BIr [F$\bar{4}$3m] by HSE06 (remark: without spin-orbit coupling) -> computed VBM–CBM gap 0.4 eV
Al$_{3}$SrZn [I4mm] by r²SCAN -> computed VBM–CBM gap 0.0 eV
BBa$_{3}$N$_{3}$ [P6$_{3}$/m] by HSE06 -> computed VBM–CBM gap 0.8 eV
TbCu4Au [F-43m] by r²SCAN (remark: 4f levels left out) -> computed VBM–CBM gap 0.0 eV
Ir$_{2}$O$_{4}$Sr [Pnma] by HSE06 -> computed VBM–CBM gap 2.5 eV
AlB$_{4}$Mg$_{2}$O [P$\bar{3}$m1] by r²SCAN -> computed VBM–CBM gap 0.0 eV
As$_{2}$HgSn$_{2}$ [Pnnm] by r2SCANh -> computed VBM–CBM gap 0.3 eV
Ga$_{2}$PtTe$_{7}$V$_{2}$ [P6$_{3}$/mmc] by r2SCAN+D4 -> computed VBM–CBM gap 0.3 eV
RuPdAl2 [P4/mmm] by r²SCAN -> computed VBM–CBM gap 0.0 eV
Al$_{5}$La$_{4}$O$_{24}$Si$_{2}$Sr$_{4}$Ta [P$\bar{4}$2m] by r²SCAN -> computed VBM–CBM gap 3.8 eV
rhombohedral BiI3 [R-3] by HSE06 -> computed VBM–CBM gap 3.1 eV; vs experiment: optical gap = 1.81 eV (298 K, absorption edge, 200 um thick, optical transmission)
Al$_{3}$Sb$_{4}$ [R3m] by HSE06 -> computed VBM–CBM gap 0.9 eV
cubic double perovskite AlO$_{6}$Sr$_{2}$Ta by HSE06 -> computed VBM–CBM gap 5.2 eV
RbInSn3Ge2 [Cmc21] by HSE06 -> computed VBM–CBM gap 0.1 eV
AlCuGaNi [F$\bar{4}$3m] by r²SCAN -> computed VBM–CBM gap 0.0 eV
AuO$_{2}$Pr [R$\bar{3}$m] by HSE06 (remark: 4f levels left out) -> computed VBM–CBM gap 3.7 eV
Y3ScO6 [Ia-3] by HSE06 -> computed VBM–CBM gap 5.4 eV
ordered Mg$_{0.5}$Cd$_{0.5}$O [R$\bar{3}$m] by HSE06 -> computed VBM–CBM gap 2.9 eV
cubic perovskite BaO$_{3}$Si [Pm$\bar{3}$m] by r2SCAN0 -> computed VBM–CBM gap 4.7 eV
AuCl$_{6}$Ge$_{2}$Li [R$\bar{3}$] by r²SCAN -> computed VBM–CBM gap 3.8 eV
BaCdO$_{4}$Si [Ama2] by r²SCAN -> computed VBM–CBM gap 3.3 eV
ordered Ba$_{0.75}$Sr$_{0.25}$ZrO$_{3}$ [Cmcm] by HSE06 -> computed VBM–CBM gap 4.8 eV
WSeS [P-6] by r2SCAN+rVV10 -> computed VBM–CBM gap 0.9 eV; vs experiment: WSeS (P3m1): optical gap = 1.84 eV (film, 1 layer, photoluminescence band centre)
Cs$_{2}$Se$_{4}$Zn$_{3}$ [Ibam] by HSE06 -> computed VBM–CBM gap 3.2 eV